compound  space group  system  expt.  functional  remark  result
L10 AlTi  -  superlattice period 1 + 1  -  LAK  -  V/N 16.4 Å3/atom
Sb2SeTe2  -  isolated sheet  -  LDA (VWN)  -  calculated bandgap energy 0.80 eV
HfFeNi  Imma  1 + 1 superlattice  -  MACE-MPA-0 (machine-learned potential)  -  bulk elastic modulus 164 GPa
ordered Ba0.5Sr0.5Mo0.5W0.5O3  P4mm  superlattice period 1 + 1  -  DFT (PBEsol)  -  mean density of states in a window of roughly ±0.4 eV centred on EF 0.350 states/eV per atom
MnPb2Se2Te  P3m1  -  -  WC  -  magnetic moment 0.83 Bohr magnetons per atom
InTe  -  isolated sheet  -  optB86b-vdW  doubtful: it includes the strain energy of another functional's geometry  E_form -0.21 eV/atom
SiMoN2  P63/mmc  -  -  SevenNet-0 (machine-learned potential)  -  E_form -0.14 eV/atom
Nb3Sb  Pm-3n  -  volume = 18.24 Å³/atom (diffraction)  PET-OMat-S (machine-learned potential)  -  V/N 18.8 Å3/atom
ReScCaSrO6  F-43m  superlattice period 1 + 1  -  SevenNet-l3i5 (machine-learned potential)  -  E_form -2.60 eV/atom
ordered AlSb0.5As0.5  P-4m2  superlattice period 3 + 3  -  DFT (PBE)  -  electron band mass 0.17 m₀
smithsonite (ZnCO3)  -  -  volume = 9.39 Å³/atom (diffraction)  SevenNet-l3i5+D3(BJ) (machine-learned potential)  -  V/N 9.6 Å3/atom
beta-cristobalite SiO2  Fd-3m  -  volume = 15.04 Å³/atom (diffraction)  PET-OMat-S (machine-learned potential)  -  V/N 17.3 Å3/atom
SnFe3Mn3Ge  P3m1  superlattice period 2 + 2  -  MACE-MPA-0 (machine-learned potential)  -  bulk elastic modulus 90 GPa
ordered Cd0.5Zn0.5Se0.5S0.5  P-4m2  superlattice period 4 + 4  -  DFT (PBE)  -  ρ 4.861 g/cm^3; ⟨dNN⟩ 2.478 Å; unit cell dimension a 4.099 Å; c lattice constant 23.49 Å; average distance from Se to its 4 nearest neighbors 2.569 Å; average distance from S to its 4 nearest neighbors 2.480 Å
fct PtCo  -  superlattice period 1 + 1  PtCo (P4/mmm): ordered moment = 1.7 μB (for Co, on a powder)  rSCAN  -  mean density of states in a window of roughly ±0.4 eV centred on EF 0.884 states/eV per atom; degree of spin polarisation around EF -65.26 %; max. atomic spin moment ms 2.166 μ_B
CuLiF2  P63/mmc  -  -  DFT (PBE)  -  V/N 9.9 Å3/atom
ReScCa2O6  Fm-3m  -  -  AM05  doubtful  max. atomic spin moment ms 0.001 μ_B
Li2Cu2TiS4  I-42m  1 + 1 superlattice  -  PET-OMAD-S (machine-learned potential)  -  V/N 17.4 Å3/atom
Ta2Zr2C2PN  P4/mmm  superlattice period 1 + 1  -  MACE-MPA-0 (machine-learned potential)  -  bulk elastic modulus 238 GPa
FeCo2BSn  P4/mmm  -  -  DFT (PBE)  -  ρ 8.633 g/cm^3; ⟨dNN⟩ 2.097 Å; unit cell dimension a 3.865 Å; c lattice constant 3.904 Å; average distance from B to its 6 nearest neighbors 1.939 Å
Sb2STeI2  Pmn21  -  -  PBE+D3(BJ)  -  ρ 5.745 g/cm^3; ⟨dNN⟩ 2.819 Å; unit cell dimension a 4.137 Å; b-axis length 8.781 Å; c lattice constant 10.45 Å; average distance from Te to its 3 nearest neighbors 2.919 Å
SnCl4  P2/c  -  -  r²SCAN+D3(BJ)  -  unit cell dimension a 6.306 Å; b-axis length 7.192 Å; c lattice constant 6.183 Å; ρ 3.257 g/cm^3; ⟨dNN⟩ 2.396 Å; lattice angle β of the conventional cell 108.7 deg
TaP2  C2/m  -  -  HSE06 hybrid DFT  doubtful: the step to a band edge, which was taken from another method's bands, may not hold here  calculated bandgap energy 0.00 eV
Sn2Ni7Si2  P3m1  superlattice period 2 + 2  -  DFT (PBE)  -  V/N 13.4 Å3/atom